Simulation summary

Q: What does SCAN+rVV10 give for InAlB2P4 (P3m1) (-4.5% biaxial (0001) strain at constant perpendicular cell length)?
A: The calculated band gap is 0.00 eV.

Task: estimate the DFT (PBEsol) result for NiAuAg4 (P4/mmm).
Answer: calculated band gap 0.00 eV

Q: What does optB88-vdW+U give for Ba2CoUO6 (Fm-3m) (remark: doubtful)?
A: The calculated band gap is 0.00 eV.

Q: What does DFT (PBEsol) give for Mg2CoAl (P6_3/mmc) (cell parameters taken from Mg2PtAl)?
A: The calculated band gap is 0.00 eV.

Q: What does hybrid DFT (HSE06) give for L12-ordered Au3Cu (under biaxial strain of +2% in the (110) plane)?
A: The calculated band gap is 0.00 eV.
As measured, unstrained Au3Cu (ordered L1_2, Pm-3m) has a band gap of 0 eV (metallic, no gap).

Q: What does HSEsol give for BS (Fmm2)?
A: The calculated band gap is 2.84 eV.
In the lab, BS (rhombohedral layered r-BS, R-3m) shows a band gap of 3.1 eV (powder, 300 K, UV-visible absorption spectroscopy).

Q: What does AM05 give for a free-standing 2D crystal of HfZrTaS6 (in-plane strain: -1.2%, biaxial)?
A: The calculated band gap is 0.00 eV.

Q: What does DD-RSH-CAM give for PICl6 (P-42_1m) (under an applied pressure of 8 GPa)?
A: The calculated band gap is 4.59 eV.

Task: estimate the hybrid DFT (HSE06) result for Cu3Ag (I4/mmm).
Answer: calculated band gap 0.00 eV

Task: estimate the hybrid DFT (HSE06) result for Sc4InSnC2 (P-6m2) (cell parameters taken from Ti4InSnC2).
Answer: calculated band gap 0.00 eV

Q: What does MS-PBEl give for WMg6 (Fm-3m)?
A: The calculated band gap is 0.00 eV.

Q: What does DFT (PBEsol) give for Ba4Pt (Pm-3m) (under biaxial strain of +1.5% in the (001) plane)?
A: The calculated band gap is 0.00 eV.

Q: What does DFT (PBEsol) give for BaCa2Cu2Si2 (R-3m)?
A: The calculated band gap is 0.00 eV.

Task: estimate the HSEsol result for LiCdInSe3 (Cm) (+1% biaxial strain in the (010) plane).
Answer: calculated band gap 1.85 eV

Q: What does hybrid DFT (HSE06) give for K2Ti4O9 (C2/m) (under an applied pressure of 8 GPa)?
A: The calculated band gap is 4.99 eV.
Experimentally, K2Ti4O9 (C2/m) at ambient pressure has a band gap of 3.54 eV (optical absorption edge).

Task: estimate the hybrid DFT (HSE06) result for SnGeIn4Se8 (R3m).
Answer: calculated band gap 0.00 eV